DFT results

- NbCo2 in P63/mmc, hexagonal, ε_biax = +1.6% in the (0001) plane, all other strains zero: rVV10 density of states within about 0.4 eV of the Fermi energy 1.513 states/eV per atom, spin polarization P close to the Fermi level -6.82 %, max. atomic spin moment m_s 0.717 μB
- SrBiFeSnO6 in R3: DFT-PBEsol (remark: not the ground state) E_f -1.8 eV atom⁻¹
- LiNbO3-type ZnGeO3: DFT-r2SCAN volume per atom 10 Å3/atom
- sinoite (Si2N2O), shear strain of +3.6% between the [100] and [010] directions: LAK electron effective mass m* 0.48 m0
- H4MnNBr3 in P63, hexagonal, lattice parameters set to H4FeNBr3 values: PBEsol+DMFT largest paramagnetic-state d-shell local moment at long times 4.851 μB, largest instantaneous d-shell magnetic moment 4.866 μB
- MoReS4 in P-6m2, at 0.5 GPa: r²SCAN+rVV10 density of states within about 0.2 eV of the Fermi energy 0.426 states/eV per atom, spin polarization P close to the Fermi level 56.75 %, max. atomic spin moment m_s 0.743 μB
- Li2ZnSiTe4 in I-4, tetragonal: DFT-HSE06 E_f -0.6 eV atom⁻¹
- C6H5N3OTe in P21, monoclinic, at p = 6 GPa: r²SCAN+D3(BJ) calculated band gap 1.7 eV
- Ni2AuAl in F-43m, cubic: MACE-MPA-0 (machine-learned potential) (remark: without LO-TO splitting) top zone-centre optical mode 257 1/cm
- Al2TeO6 in P-31m, trigonal, -1.5% (11-20) biaxial strain: DFT-HSE06 strain component in the direction normal to (11-20) 0.981 %
- CrRh2 in I4/mmm, tetragonal: DFT-PBEsol (remark: without LO-TO splitting) top zone-centre optical mode 288 1/cm
- CsKLaBiTe4 in P2/m: DFT-r2SCAN E_f -1.2 eV atom⁻¹
- C15 CaNi2: optPBE-vdW volume per atom 16 Å3/atom
- Ba2LaAu in Pmmn, orthorhombic: PET-OMat-S (machine-learned potential) (remark: without LO-TO splitting) top zone-centre optical mode 109 1/cm
- RuCo3Ag in R3m, rhombohedral: DFT-r2SCAN net magnetic moment μ 1.3 μ_B/atom
- rock-salt YSe in Fm-3m, -0.8% uniaxial strain along [001]: SevenNet-l3i5 (machine-learned potential) volume per atom 24 Å3/atom; vs lab value: unstrained YSe (Fm-3m): volume = 23.19 Å³/atom (diffraction)
- Y4AuZn in P4/mmm, tetragonal, +2.4% (001) biaxial strain: AM05 calculated band gap 0.0 eV
- HfTiNbSn in P4mm, tetragonal, +0.8% (001) biaxial strain: DFT-HSE06 volume per atom 20 Å3/atom
- V3Re2Al in P4/mmm, tetragonal, lattice parameters set to V3Ta2Al values: DFT-PBEsol density of states within about 0.2 eV of the Fermi energy 1.038 states/eV per atom, spin polarization P close to the Fermi level 13.90 %, max. atomic spin moment m_s 0.275 μB
- PbGe2Si5 in Pmm2, at 2 GPa: r²SCAN+rVV10 (remark: doubtful: the k-mesh, or the interpolation on it, may be too coarse) index of refraction at 589 nm 4.686
- In8Al2P8BiSb in Pm, monoclinic, -1% (010) biaxial strain: DFT-PBEsol strain-induced change in total energy 1.364 meV atom⁻¹, average in-plane stress (tensile positive) -0.929 GPa
- WMo5N3 in P3m1, trigonal: r²SCAN+SOC volume per atom 12 Å3/atom
- Mg5PbSSe5 in R3, rhombohedral: B3LYP calculated minimum direct energy gap 3.330 eV
- Bi4SiSe8 in F-43m: SevenNet-0 (machine-learned potential) polycrystalline longitudinal elastic wave velocity v_l 2.224 km s⁻¹, aggregate shear-wave velocity V_S 0.807 km s⁻¹, Debye temperature from elastic constants 86.44 K
- Hf8Pt in I4/mmm, tetragonal: DFT-r2SCAN volume per atom 21 Å3/atom
- SrSnS3 in Pm-3m, cubic, at p = 12 GPa: DFT (LDA) B_0 121 GPa
- Re3Ru in Imm2, orthorhombic, -3.6% [001] uniaxial strain: PET-OMat-S (machine-learned potential) volume per atom 14 Å3/atom
- ordered Ta0.5Nb0.5Mo in Pmmm, orthorhombic: MACE-MPA-0 (machine-learned potential) G_VRH 77.82 GPa, Hill-averaged Young's modulus 211.5 GPa, Hill-averaged Poisson ratio 0.359, polycrystalline longitudinal elastic wave velocity v_l 5.546 km s⁻¹, aggregate shear-wave velocity V_S 2.600 km s⁻¹, Debye temperature from elastic constants 340.3 K
- HfV2Te4 in Cm, monoclinic: MVS calculated minimum direct energy gap 0.256 eV
- Mn2CAs2O2 in C2/m, monoclinic: rev-vdW-DF2 theoretical density 4.442 g/cm3, avg. NN distance r_NN 1.870 Å, a-axis length 5.830 Å, lattice parameter b 3.474 Å, lattice constant c 11.21 Å, ∠(a, c) of the conventional cell 90.54 deg
- CoAu3Ta4 in P-3m1, trigonal: PET-OMat-S (machine-learned potential) single-crystal elastic constant C11 166.6 GPa, single-crystal elastic constant C12 164.4 GPa, single-crystal elastic constant C13 136.7 GPa, single-crystal elastic constant C33 178.7 GPa, single-crystal elastic constant C44 71.34 GPa
- Pd20AgAu3 in I4/mmm, tetragonal, +2.4% strain along the [110] axis, no transverse cell relaxation: EAM (force field) strain-induced change in total energy 5.476 meV atom⁻¹, uniaxial tensile stress (negative in compression) 4.666 GPa